DFT results

Measurements on Li5SbS3I2 (Pnnm) find a volume of 24.13 Å³/atom (diffraction). Within r2SCAN, Li5SbS3I2 in #58 is found to have a volume of 24.2 Å³/atom. Within r2SCAN, CeNiRu2B2 in #65 is found to have a magnetisation of 0.064 T and a spin polarisation at Fermi level of 34 %. KCaScBr6 in #163 was studied in r2SCAN+rVV10, where its energy above hull equals 17 meV/atom, its cohesive energy equals 3.88 eV/atom and its density equals 3.30 g/cm³. Within r2SCAN, Sc5RhPt4 in #123 is found to have an interband ε2 (0.5 eV) of 61, an interband ε2 (0.75 eV) of 18, an interband ε2 (1 eV) of 15, an interband ε2 (1.25 eV) of 9.6, an interband ε2 (1.5 eV) of 7.9 and an interband ε2 (2 eV) of 6.7.